crystal  symmetry  system  measured  functional  result
BaAl2Ga2O7  P63/m  -  -  DFT (PBEsol)  transverse acoustic velocity v_T in polycrystalline form 3.845 km s⁻¹; Debye temperature from elastic constants 554.5 K
NaCd4P3(11-20) surface  R-3m  10.8 Å film  NaCd4P3 (R-3m): band gap = 1.0 eV (nanostructure, diffuse reflectance)  PBEsol+D3(BJ)  calculated band gap 0.2 eV
ordered Hg0.75Zn0.25S(0 1 0) surface  Cm  10.1 Å film  -  hybrid DFT (HSE06)  surface energy per unit area 0.2 J/m^2
Mg4Ag2Cu  R-3m  Sn_Mg defect (11-fold site), 1 in 16  -  DFT (r2SCAN)  density of states within about 0.4 eV of the Fermi energy 0.309 states/eV per atom